Calculated properties

* Tl4SnSe3 [I4/mcm]: r²SCAN+rVV10 net spin moment 0.0 μB per atom
* orthorhombic Sn3PtRh2Zr3 [Imm2, no. 44]: DFT (r2SCAN) atomic volume 21 Å³ per atom
* triclinic Cd2TlCsBr6 [P1, no. 1], spin-restricted: DFT (r2SCAN) density 4.99 g cm⁻³, cohesive energy per atom 2.54 eV atom⁻¹
* triclinic Ti3Mn4CuO12 [P1, no. 1]: DFT (r2SCAN) (remark: the magnetic order is undecided) net spin moment 0.0 μB per atom
* Rb2Mn2O3(SeO4)2 [R3]: r²SCAN+U ΔEf -1.3 eV atom⁻¹
* monoclinic NiLiO2 [C2/m, no. 12]: DFT (r2SCAN) ΔEf -1.5 eV atom⁻¹ [lab value: NiLiO2 (R-3m): formation enthalpy -593.2 kJ/mol (powder, 298 K, high-temperature oxide melt drop solution calorimetry)]
* Cr3ReO8 [P2/m]: DFT (r2SCAN) atomic volume 10 Å³ per atom
* monoclinic TaCuK2S4 [C2, no. 5]: r²SCAN+rVV10 ΔEf -1.2 eV atom⁻¹
* cubic Cu3CaO4 [Pm-3n, no. 223]: DFT-PBE density 5.56 g cm⁻³, energy above the lowest-energy combination of other phases -24 meV per atom, cohesive energy per atom 4.31 eV atom⁻¹, electronic density of states at the Fermi level N(EF) 0.42 per eV per atom
* orthorhombic Mn2CdO3 [Immm, no. 71]: r²SCAN+U atomic volume 12 Å³ per atom
* orthorhombic PtNi2O4 [Cmmm, no. 65], transition: Néel: r²SCAN+U fit to orders, Monte Carlo Néel temperature from energy mapping 233 K
* hexagonal NiSrO3: r²SCAN+rVV10 density 5.52 g cm⁻³, energy above the lowest-energy combination of other phases 15 meV per atom, cohesive energy per atom 5.08 eV atom⁻¹